Computed values

Task: estimate the MACE-MPA-0 (machine-learned potential) result for Sc2In3YSb6 [P3m1].
Answer: elastic constant C44 25.59 GPa, Poisson's ratio (Hill average) 0.323, longitudinal speed of sound in a polycrystal 3.548 km/s, transverse speed of sound in a polycrystal 1.813 km/s and elastic Debye temperature 199.2 K

Task: estimate the DFT (r2SCAN) result for CaCu2O3 [Pmmn] (-3% axial strain in the [100] direction).
Answer: lattice constant a 3.952 Å, density 4.941 g/cm³, mean distance to the nearest neighbour 1.943 Å, shortest distance from Cu to its first shell of neighbours 1.870 Å, longest distance from Cu to its first shell of neighbours 1.978 Å and mean transverse strain 1.023 %
Measurements on CaCu2O3 (orthorhombic buckled two-leg ladder, Pmmn) find a = 9.949 Å (10 K, Pmmn setting, neutron powder diffraction, on the paper's own axes).

Task: estimate the hybrid DFT (HSE06) result for ordered Hf2In0.5Ga0.5 [Cmmm].
Answer: density of states within about 0.2 eV of the Fermi level 0.299 states/eV per atom

Q: What does hybrid DFT (HSE06) give for Cu4In3Bi [C2/c] (remark: doubtful: it includes the strain energy of another functional's geometry)?
A: The energy relative to the Pmm2 order is -3.586 meV/atom.

Q: What does GFN1-xTB (tight binding) give for B5P2As2Sb [R3m]?
A: The elastic constant C44 is 103.8 GPa, the Poisson's ratio (Hill average) is 0.190, the Vickers hardness (empirical estimate) is 17.80 GPa, the longitudinal speed of sound in a polycrystal is 7.974 km/s, the transverse speed of sound in a polycrystal is 4.934 km/s and the elastic Debye temperature is 683.9 K.

Q: What does hybrid DFT (HSE06) give for BeCdSnSiP4 [I-4]?
A: The volume is 20.6 Å³ per atom.

Task: estimate the DFT (PBEsol) result for Ba5Bi4 [Cmce].
Answer: volume 41.4 Å³ per atom

Q: What does DFT (r2SCAN) give for alpha-tungsten trioxide [P4/nmm] ([100], [001] shear strain component = +4.5%)?
A: The computed band gap is 0.91 eV.
Measurements on unstrained WO3 (P21/c) find a band gap of 2.6 eV (bulk).

Q: What does DFT (LDA) give for NpGe3 [P4/mmm]?
A: The net moment is 0.00 μB per atom.

Q: What does SevenNet-0 (machine-learned potential) give for MgCd5Se3Te3 [Pm]?
A: The volume is 32.5 Å³ per atom.

Task: estimate the PET-OMat-S (machine-learned potential) result for MnFePdNi5 [P4/mmm] (remark: without LO-TO splitting).
Answer: top optical phonon 271 cm⁻¹

Task: estimate the r²SCAN+SOC result for Cs2MgBr2Cl2 [I4/mmm].
Answer: energy of formation -2.17 eV per atom

Q: What does SevenNet-l3i5+D3(BJ) (machine-learned potential) give for Cd3Zn2Se4Te [Imm2] (remark: without LO-TO splitting)?
A: The top optical phonon is 209 cm⁻¹.

Q: What does DFT (r2SCAN) give for Cu6Sn [R-3m] (+2.25% biaxial strain in the (10-10) plane)?
A: The density of states within about 0.2 eV of the Fermi level is 0.287 states/eV per atom, the energy relative to the unstrained cell is 3.715 meV/atom and the mean in-plane stress, positive in tension is 1.848 GPa.

Q: What does r²SCAN+rVV10 give for Pb3CdSSe3 [Imm2] (+2% uniaxial strain along [100], other dimensions held)?
A: The hole mass (harmonic mean over directions) is 0.254 m_e, the energy relative to the unstrained cell is 3.058 meV/atom and the uniaxial stress, positive in tension is 1.795 GPa.

Q: What does DFT (r2SCAN) give for TaMoCN [P3m1] (+1% biaxial strain in the (0001) plane, other dimensions held)?
A: The density of states within about 0.4 eV of the Fermi level is 0.397 states/eV per atom, the energy relative to the unstrained cell is 5.265 meV/atom and the mean in-plane stress, positive in tension is 7.634 GPa.

Task: estimate the PET-OMat-S (machine-learned potential) result for Li2NbVSe4 [P-6m2].
Answer: elastic constant C44 36.57 GPa, Poisson's ratio (Hill average) 0.239, longitudinal speed of sound in a polycrystal 4.577 km/s, transverse speed of sound in a polycrystal 2.679 km/s and elastic Debye temperature 338.8 K

Q: What does PBEsol+SOC give for RuCoSi [P4/nmm]?
A: The density of states within about 0.2 eV of the Fermi level is 1.266 states/eV per atom, the largest spin moment on one atom is 0.276 μB and the largest orbital moment on one atom, in size is 0.012 μB.

Task: estimate the DFT (r2SCAN) result for Ta4MoSSe9 [R3m] (-1.2% (0001) biaxial strain).
Answer: density of states within about 0.4 eV of the Fermi level 0.503 states/eV per atom

Task: estimate the DFT (PBEsol) result for In3PSb2 [Cm] (using the In3AsSb2 cell parameters).
Answer: mean distance to the nearest neighbour 2.799 Å and mean distance from the P site to its 6 nearest neighbours 2.878 Å

Q: What does SevenNet-l3i5 (machine-learned potential) give for ordered Hf0.5Ti0.5ZrPtSi3 [Cm]?
A: The volume is 16.8 Å³ per atom.

Task: estimate the rSCAN result for KMgBiF6 [P312] (under an applied pressure of 3 GPa).
Answer: hole mass (harmonic mean over directions) 4.051 m_e

Task: estimate the DFT (r2SCAN) result for Nb3VAu2 [P1].
Answer: energy of formation -0.10 eV per atom

Task: estimate the r²SCAN+rVV10 result for Ge3S5Se [R3].
Answer: hole mass (harmonic mean over directions) 0.480 m_e

Q: What does DFT (r2SCAN) give for Zr7C3N4 [R-3m]?
A: The volume is 12.5 Å³ per atom.

Q: What does HSE12+SOC give for C4H12Br6O4Ta2 [P-1] (under an applied pressure of 1 GPa) (remark: doubtful)?
A: The mean electron mass is 5.68 electron masses.

Q: What does r²SCAN+SOC give for La4SbP2S [P2/m]?
A: The volume is 29.2 Å³ per atom.

Task: estimate the PET-OMat-S+D3(BJ) (machine-learned potential) result for MgHgZn4Te6 [P3m1].
Answer: lowest optical phonon at the zone centre (negative if imaginary) 18.91 cm⁻¹

Task: estimate the rVV10 result for C5H14ClN3 [P21/c].
Answer: computed band gap 4.28 eV

Task: estimate the PBEsol+DMFT result for Ta3NbC5 [Cm].
Answer: largest lasting moment of a d shell in the paramagnet 0.060 μB, largest instantaneous moment of a d shell 1.626 μB and mass enhancement of the quasiparticles 1.008

Task: estimate the hybrid DFT (HSE06) result for SbGaS2Se [Cm].
Answer: computed band gap 1.66 eV

Q: What does rMS-RPBEl give for Ti3Co4Ag [P3m1]?
A: The density of states within about 0.2 eV of the Fermi level is 0.853 states/eV per atom, the spin polarisation near the Fermi level is -27.69 % and the largest spin moment on one atom is 1.886 μB.